Calculated properties

At the HSE06 with charge correction, band edges from PBE+U corrected to HSE06 level, the Ca defect in 4e17 cm⁻³ doped Ga$_{14}$In$_{22}$N$_{36}$ of thickness 800 nm shows a defect level above the VBM of 0.4593 eV.

At the PET-MAD, by classical dynamics level, hexagonal H6Na2Th [P-62m] (element: H, temperature: 600, vacancies: 2) shows a base-10 logarithm of the hydrogen tracer diffusivity D* (or its upper bound) at 600 K and 2% vacancies on the H sublattice, by MD using a universal MLIP of -6.51 cm²/s, a log₁₀ of the MD-simulated 600 K H ionic conductivity σ (H vacancy fraction 2%, universal MLIP, may be an upper limit) of -1.61 S/cm and an E$_{a}$ for H diffusion (2% H-site vacancies, uMLIP-MD) of 0.38 eV.

According to DFT (r2SCAN), Pb2ScTaO6 [R3] has a density ρ of 8.98 g/cc, a decomposition energy (negative if stable) of 12 meV atom⁻¹ and a cohesive energy of 6.06 eV/atom.

According to DFT-PBE, LiScHf2Ge2 [P-4m2] has a ΔE$_{f}$ of -0.54 eV/atom.

According to DFT-PBE, SrNiSn2 [Cmcm] has a volume of 25.0 A^3/atom.

According to r²SCAN+U, hexagonal SrNiO$_{3}$ has a calculated band gap E$_{g}$ of 1.75 eV.

According to DFT (r2SCAN), the (100) surface of Au [Fm-3m] has a vacuum work function of 5.11 eV. Experiment gives the (100) surface of Au (Fm-3m) a work function of 5.22 eV (fcc, single crystal, (100) face).

At the DFT (r2SCAN) level, rhombohedral BaTiO$_{3}$ [R3m] shows a calculated band gap E$_{g}$ of 2.87 eV. Measurements on BaTiO3 (P4mm) find a band gap of 3.2 eV.

At the r²SCAN+rVV10 level, cubic ZrO2 [Fm-3m] shows a volume of 10.9 A^3/atom. Experiment gives ZrO2 (Fm-3m) a volume of 11.34 Å³/atom (diffraction).

At the HSE06 multiphonon and radiative capture coefficients in Shockley-Read-Hall statistics level, Li–O in 4 nm of Ga21In15N36 shows a log10 of the Shockley–Read–Hall lifetime of -7.69 s.

At the r²SCAN+rVV10 level, Ta$_{3}$N$_{4}$H [R$\bar{3}$m] shows a density ρ of 12.26 g/cc, a decomposition energy (negative if stable) of 265 meV atom⁻¹, a cohesive energy of 6.77 eV/atom and a total density of states (TDOS) at E$_{F}$ of 0.12 per eV per atom.

According to DFT (r2SCAN), Ba2PdH [I41/amd] has a net magnetization of 0.00 μB/atom.

At the HSE (33% exact exchange) with Kumagai-Oba correction level, Be-doped (10^18.5 cm⁻³) AlAs alloyed with 45% GaAs and grown at 700 °C with an anion share of 0.5 shows an acceptor level above the valence band maximum of 0.0432 eV.

At the DFT (r2SCAN) level, Mg2Pt [I4/mmm] shows a volume of 17.3 A^3/atom.

At the DFT-PBE level, trigonal CeHfRe4 [P-3m1] shows a net magnetization of 0.00 μB/atom.

According to DFT (r2SCAN), the (100) MgPtAu surface [Pnma] has a surface formation energy of 1.30 J m⁻².

According to hybrid DFT (HSE06), KGe$_{2}$N$_{3}$ [Cmc2$_{1}$] has a calculated band gap E$_{g}$ of 3.25 eV.

At the DFT (r2SCAN) level, Ni$_{4}$SiP [P$\bar{6}$] shows a net magnetization of 0.00 μB/atom.

At the HSE06 configuration-coordinate curves (equal parabolas), with PBE+U band edges corrected to HSE06 level, Sr-doped Al$_{8}$Ga$_{28}$N$_{36}$ shows a hole capture barrier of 0.241 eV.

According to DFT (r2SCAN), LaScSi [I4/mmm] has a net magnetization of 0.34 μB/atom.

According to r²SCAN+rVV10, RbKLiP [P$\bar{3}$m1] has a net magnetization of 0.00 μB/atom.

At the NEVPT2 level, MgSO$_{4}$ [Pnma] shows an E(³T_2) of Ni²⁺ of 0.79 eV, a Ni²⁺ ³T_1(F) absorption band energy of 1.43 eV and a Ni²⁺ ³A_2 → ³T_1(P) transition energy of 3.11 eV.

At the DFT (r2SCAN) level, vacancy-ordered double perovskite Cs2ZrBr6 [Fm-3m] shows an electron effective mass for density of states calculations of 6.98 mₑ, a lightest principal electron mass of 2.09 mₑ, a maximum directional electron effective mass of 2.09 mₑ, a CB to CB+1 separation ΔE at the CBM k-point of 0.47 eV, a density of states effective mass of holes m$_{dh}$ of 6.42 mₑ and a m$_{h}$* along the lightest direction of 1.69 mₑ.

At the hybrid DFT (HSE06) level, Ga$_{2}$SnO$_{4}$Cl$_{2}$ [C2/m] shows a calculated minimum direct energy gap of 2.28 eV.

According to DFT-PBEsol, Si(111) terminated with 2/3 F and 1/3 SH has a grafting reaction energy of -0.681 eV per site.

According to r²SCAN+rVV10, BaSeS [C2/m] has a net magnetization of 0.00 μB/atom.

According to r²SCAN+rVV10, Ba$_{3}$BiO [Pm$\bar{3}$m] has a net magnetization of 0.00 μB/atom.

According to DFT (r2SCAN), La$_{2}$GdYO$_{6}$ [Pm] has a density ρ of 6.81 g/cc and a cohesive energy of 7.01 eV/atom.

According to golden rule with model ε(q) on k·p from HSE with spin-orbit coupling, exact exchange interpolated by composition, In4P3Sb at −2% strain has a log10 of the direct eeh Auger coefficient of -29.65 cm⁶/s and a log₁₀ C$_{hhe}$ (direct) of -27.58 cm⁶/s.

According to BEEF-vdW, ScZrCH [P3m1] has a volume of 13.3 A^3/atom.

At the HSE (33% exact exchange) defect energies with mass action level, Be-doped CuGaS$_{2}$ (10^19.6 cm⁻³) grown at 825 °C with an anion share of 1 and a Cu share of 1 shows a log10 hole carrier concentration (cm-3) of 19.50, a log10(compensating charge concentration [cm^-3]) of 18.73 and a thermodynamic supersaturation of -0.148 eV.

At the HSE06+D3 level, CsAs4O6F [C2/m] shows a ΔE$_{f}$ of -1.46 eV/atom.